According to PBEsol, B₄Ni₂Ta (Immm) has a bulk modulus of 290 GPa.
At the rVV10 level, Sn2CdO2I2 (C2/m) (on the lattice of Pb2CdO2I2) shows a bulk modulus of 25 GPa.
According to PET-MAD-S 1.6 (machine-learned potential), Pb2MgSnSe2S2 (Pm) has a bulk modulus of 47 GPa.
According to MACE-MPA-0 (machine-learned potential), Co₆Fe₅Ga (Immm) has a bulk modulus of 205 GPa.
At the PET-OMAD-S (machine-learned potential) level, Al₄NbRu₅ (P4/mmm) shows a bulk modulus of 210 GPa.
At the PET-OMat-S (machine-learned potential) level, Co₃FeMnNi₂Pd (C2/m) shows a bulk modulus of 168 GPa.
At the PET-OMat-S (machine-learned potential) level, HgNi₂Sc₃ (P4/mmm) shows a bulk modulus of 93 GPa.
At the PET-OMat-S (machine-learned potential) level, InGa6P4Sb3 (Cm) shows a bulk modulus of 55 GPa.
At the r²SCAN level, MgTiTe2 (P63/mmc) (on the lattice of MgZrTe2) shows a bulk modulus of 51 GPa.
According to PET-OMat-S (machine-learned potential), B₆NbZr₂ (R3̄m) has a bulk modulus of 247 GPa.
According to PET-OMAD-S (machine-learned potential), V3Mo4 (I4/mmm) has a bulk modulus of 222 GPa.
At the PET-OMat-S (machine-learned potential) level, Be₂HgSeTe₃Zn (Pmm2) shows a bulk modulus of 49 GPa.
At the PBEsol level, Co₃FeMnNi₃ (Cccm) shows a bulk modulus of 189 GPa.
According to MACE-MPA-0 (machine-learned potential), Co2WSi3 (P-4m2) has a bulk modulus of 196 GPa.
At the PET-OMat-S (machine-learned potential) level, K₂MgSSe₃Zr (C2/m) (C2/m configuration, 50% heteroatomic pairs) shows a bulk modulus of 39 GPa.
At the MACE-MPA-0 (machine-learned potential) level, YCdAsO (P4/nmm) shows a bulk modulus of 71 GPa.
According to HSE06, CGa₂Y₄ (I4/mmm) has a bulk modulus of 68 GPa.
Measurements on AuZn (Pm-3m) find a bulk modulus of 138.4 GPa (single crystal, from measured elastic constants). At the PBEsol level, AuZn (P21/m) shows a bulk modulus of 142 GPa.
At the PET-MAD-S 1.6 (machine-learned potential) level, ClCs₆FH₄ (C2/m) shows a bulk modulus of 11 GPa.
At the HSE06 level, CoGeIrMn (F4̄3m) shows a bulk modulus of 181 GPa.
According to SevenNet-l3i5 (machine-learned potential), BaF₆Os (R3̄) has a bulk modulus of 32 GPa.
According to PBEsol, Ga₅N₆Sc (Pmm2) (in the Ga₅AlN₆ lattice) has a bulk modulus of 222 GPa.
According to PET-OMat-S (machine-learned potential), Co₄Fe₄Ge₃Si (Cc) has a bulk modulus of 155 GPa.
At the PET-OMat-S (machine-learned potential) level, Co₄FeS₈V (R3m) shows a bulk modulus of 101 GPa.